DFT results

Experiment gives unstrained Ni0.5Pt0.5 (alloy, Fm-3m) an ordered moment of 0.28 μB (for Ni, magnetic diffuse neutron scattering). With PBEsol, we obtain for NiPt (No. 166) (+1.5% shear strain between [0001] and [11-20]) a density of states within about 0.2 eV of the Fermi level of 1.430 states/eV per atom, a mean Fermi velocity of 3.402 10⁵ m/s, a spin polarisation near the Fermi level of -65.93 %, a largest spin moment on one atom of 0.757 μB, an energy relative to the unstrained cell of 0.916 meV/atom and a shear stress of 1.474 GPa.
With WC, we obtain for rock salt aluminum antimonide a density of states within about 0.2 eV of the Fermi level of 0.548 states/eV per atom and a mean Fermi velocity of 8.817 10⁵ m/s.
With r2SCAN, we obtain for L12 Co3Pt a density of states within about 0.2 eV of the Fermi level of 0.704 states/eV per atom, a mean Fermi velocity of 4.028 10⁵ m/s, a spin polarisation near the Fermi level of -73.76 % and a largest spin moment on one atom of 2.100 μB.
Calculations on SnGe (R-3m) (+3% biaxial strain in the (0001) plane, other dimensions held) with revTPSS yield a density of states within about 0.2 eV of the Fermi level of 0.193 states/eV per atom, a mean Fermi velocity of 5.061 10⁵ m/s, an energy relative to the unstrained cell of 16.52 meV/atom and a mean in-plane stress, positive in tension of 2.814 GPa.
Calculations on Cd3STe2 (No. 139) with r2SCAN+rVV10 yield a density of states within about 0.2 eV of the Fermi level of 0.176 states/eV per atom.
Calculations on Pt2CuAl6 (No. 164) with PBEsol yield a density of states within about 0.2 eV of the Fermi level of 0.339 states/eV per atom.
Calculations on GeGa2Te4 (No. 166) with LDA yield a density of states within about 0.2 eV of the Fermi level of 0.359 states/eV per atom, a shear modulus (Hill average) of 12.65 GPa, a Young's modulus (Hill average) of 34.33 GPa, an elastic constant C11 of 83.95 GPa, an elastic constant C12 of 38.85 GPa and an elastic constant C13 of 26.62 GPa.
With PBEsol, we obtain for WMoN2 (No. 156) (+1.2% uniaxial strain along [11-20]) a density of states within about 0.2 eV of the Fermi level of 0.341 states/eV per atom, an energy relative to the unstrained cell of 2.373 meV/atom and a uniaxial stress, positive in tension of 6.407 GPa.
Calculations on La2PdCuSb4 (P-4m2) (+1.5% shear strain between [110] and [001]) with PBEsol yield a density of states within about 0.2 eV of the Fermi level of 0.438 states/eV per atom, an energy relative to the unstrained cell of 0.507 meV/atom and a shear stress of 0.447 GPa.
Calculations on VNiSi (No. 189) with PBE (remark: not the ground state) yield a density of states within about 0.2 eV of the Fermi level of 0.917 states/eV per atom, a spin polarisation near the Fermi level of 19.29 % and a largest spin moment on one atom of 0.574 μB.
With RPBE, we obtain for NiSi2 (Fm-3m) (at 3 GPa) a density of states within about 0.2 eV of the Fermi level of 0.287 states/eV per atom and a mean Fermi velocity of 6.603 10⁵ m/s.
With PBE, we obtain for AgCu2In (F-43m) (at 8 GPa) a density of states within about 0.2 eV of the Fermi level of 0.264 states/eV per atom and a mean Fermi velocity of 12.95 10⁵ m/s.
Calculations on CuGaF2Cl2 (P4mm) with SCAN yield a density of states within about 0.2 eV of the Fermi level of 0.217 states/eV per atom.
With r2SCAN+SOC, we obtain for HfTiN (No. 65) (-1.2% uniaxial strain along [010]) a density of states within about 0.2 eV of the Fermi level of 0.406 states/eV per atom.
Calculations on InSb (Pmmn) (-2% uniaxial strain along [010]) with PBE yield a density of states within about 0.2 eV of the Fermi level of 0.439 states/eV per atom, a mean Fermi velocity of 10.37 10⁵ m/s and a uniaxial stress, positive in tension of -1.226 GPa.
When Li2CuO2 (Immm) is measured, the ordered moment is 0.96 μB (for Cu, with the whole moment ascribed to copper, at 1.5 K, by neutron diffraction, on a powder). With WC, we obtain for lithium cuprate (Li2CuO2) (No. 71) (remark: doubtful: a missing or small moment may come from starting with too little spin, or none) a density of states within about 0.2 eV of the Fermi level of 0.654 states/eV per atom and a largest spin moment on one atom of 0.000 μB.
With PBEsol, we obtain for Co2NiCu2 (No. 71) a density of states within about 0.2 eV of the Fermi level of 0.934 states/eV per atom, a spin polarisation near the Fermi level of -59.94 % and a largest spin moment on one atom of 1.547 μB.
Calculations on TaMoS4 (No. 187) (-1.5% biaxial strain in the (0001) plane) with PBE yield a density of states within about 0.2 eV of the Fermi level of 0.386 states/eV per atom.
With PBEsol, we obtain for Pt2AuAg (No. 10) a density of states within about 0.2 eV of the Fermi level of 0.487 states/eV per atom and a mean Fermi velocity of 6.288 10⁵ m/s.
With LDA, we obtain for TiVGe2Si2 (No. 5) (+1.2% shear strain between [010] and [100]) a density of states within about 0.2 eV of the Fermi level of 0.362 states/eV per atom.
Calculations on body-centered cubic rubidium (+3% uniaxial strain along [001]) with PBEsol yield a density of states within about 0.2 eV of the Fermi level of 0.887 states/eV per atom, a mean Fermi velocity of 7.295 10⁵ m/s, an energy relative to the unstrained cell of -0.543 meV/atom and a uniaxial stress, positive in tension of -0.042 GPa.
With PBEsol, we obtain for manganese telluride (MnTe) (No. 194) (+1.12% shear strain between [0001] and [11-20]) (remark: doubtful) a density of states within about 0.2 eV of the Fermi level of 0.342 states/eV per atom.
Calculations on SbGa2P2As (No. 44) with PBE yield a density of states within about 0.2 eV of the Fermi level of 0.156 states/eV per atom.
With AM05, we obtain for TaWMoRu (No. 216) (+1% biaxial strain in the (001) plane) a density of states within about 0.2 eV of the Fermi level of 0.763 states/eV per atom, a mean Fermi velocity of 3.919 10⁵ m/s, an energy relative to the unstrained cell of 4.658 meV/atom and a mean in-plane stress, positive in tension of 4.978 GPa.
With PBE, we obtain for MoRuN (No. 119) (at 8 GPa) a density of states within about 0.2 eV of the Fermi level of 0.808 states/eV per atom.
With PBE, we obtain for TiCrC2 (No. 166) (+1.5% biaxial strain in the (0001) plane) a density of states within about 0.2 eV of the Fermi level of 0.548 states/eV per atom and a mean Fermi velocity of 2.681 10⁵ m/s.
With LDA, we obtain for MnCoFe2 (No. 12) (+3.38% shear strain between [100] and [010]) a density of states within about 0.2 eV of the Fermi level of 1.685 states/eV per atom, a mean Fermi velocity of 2.741 10⁵ m/s and a largest spin moment on one atom of 0.000 μB.
Calculations on PbCdH4 (No. 123) (at 6 GPa) with WC yield a density of states within about 0.2 eV of the Fermi level of 0.102 states/eV per atom.
With RPBE, we obtain for Pt2Ni2Ga3Al3 (No. 6) a density of states within about 0.2 eV of the Fermi level of 0.231 states/eV per atom.
Calculations on HfSn (Pnma) with SCAN (remark: doubtful) yield a density of states within about 0.2 eV of the Fermi level of 0.223 states/eV per atom.
With PBE, we obtain for gallium nitride (GaN) (No. 187) a density of states within about 0.2 eV of the Fermi level of 0.271 states/eV per atom, a mean Fermi velocity of 4.936 10⁵ m/s and an energy relative to the wurtzite structure of 948.7 meV/atom.
With PBEsol, we obtain for V2Co3Cu3 (C2/m) (-4.5% uniaxial strain along [001]) a density of states within about 0.2 eV of the Fermi level of 0.632 states/eV per atom and an energy relative to the unstrained cell of 10.64 meV/atom.